When AgAlCd$_2$Te$_4$ [I$\bar{4}$2m] (at 1.5 GPa) is calculated with LDA (remark: without LO-TO splitting), the highest optical phonon frequency at Γ is 314 cm-1.
We ran WC on Lu2PdAg [P4/mmm] (on the lattice of Sc2PdAg) and found that its average DOS within approximately ±0.2 eV of the Fermi level is 0.641 states/eV per atom and its average v$_F$ is 5.796 10⁵ m/s.
When ReFeNi [P3m1] is calculated with PBEsol (remark: not the ground state), the average DOS within approximately ±0.2 eV of the Fermi level is 1.435 states/eV per atom, the average v$_F$ is 2.687 10⁵ m/s, the DOS spin polarization near E$_F$ is -21.64 % and the largest single-site spin moment (m$_{max}$) is 1.800 Bohr magnetons.
When MgO$_3$V [Cmcm] (-2% uniaxial strain along [001]) is calculated with PET-OMat-S+D3(BJ) (machine-learned potential), the ΔE vs. the undeformed cell is 3.547 meV per atom and the axial stress under uniaxial loading (tensile positive) is -3.996 GPa.
When Cu$_2$Zn$_3$ [R$\bar{3}$m] (on the lattice of Pd2Zn3) is calculated with r²SCAN, the average nearest-neighbor distance is 2.563 angstrom and the average Cu-site bond length (14 nearest neighbors) is 2.810 angstrom.
When CaCsP [P4/nmm] (+0.5% biaxial strain in the (001) plane) is calculated with r²SCAN, the static dielectric constant is 12.
We ran PET-OMat-S+D3(BJ) (machine-learned potential) on Cl$_6$LiNa$_2$Rh [R3] and found that its lowest ω$_{opt}$(Γ) (< 0 if imaginary) is 63.63 cm-1.
When InGa3As2Sb2 [R3m] is calculated with optB88-vdW, the cell volume per atom is 28 Å3/atom.
We ran PET-MAD-S 1.6 (machine-learned potential) on YRhC2 [Amm2] and found that its lowest ω$_{opt}$(Γ) (< 0 if imaginary) is 167.3 cm-1.
We ran vdW-DF-cx on delta-gallium(II) selenide [P6$_3$mc] and found that its computed direct gap E$_g$,dir is 0.906 eV. When GaSe (P63mc) is measured, the band gap is 3.0 eV (film, 2 layers, 77 K, scanning tunnelling spectroscopy).
When La$_3$OSc [Pm$\bar{3}$m] is calculated with r²SCAN, the bulk modulus B$_0$ is 58 GPa.
We ran r2SCAN+SOC on CaSeTeY [Cm] and found that its average DOS within approximately ±0.4 eV of the Fermi level is 0.398 states/eV per atom.
When GaHSSi$_2$ [P3m1] is calculated with PBEsol on HSE06 bands with spin–orbit coupling, the electron mobility along the c axis at 300 K is 348.9 cm²/Vs, the hole mobility μ$_h$ at 300 K (averaged over directions) is 74.86 cm²/Vs, the μ$_h$ in the basal plane at 300 K is 112.2 cm²/Vs and the c-axis hole mobility at 300 K is 0.077 cm²/Vs.
We ran r²SCAN on AlGa$_2$N$_4$Sc [Pmm2] (+1% uniaxial strain along [100]) and found that its maximum first-shell bond length around aluminum is 1.930 angstrom and its average lateral strain is -0.275 %.
When NaZn2GaO4 [I-42m] (+1% biaxial strain in the (110) plane) is calculated with LDA, the ΔE vs. the undeformed cell is 1.093 meV per atom and the average in-plane stress (σ$_{xx}$ + σ$_{yy}$)/2 (tensile > 0) is 1.493 GPa.
When Ba$_2$CaSnTe$_4$ [P2/m] is calculated with r²SCAN, the E$_f$ is -1.6 eV per atom.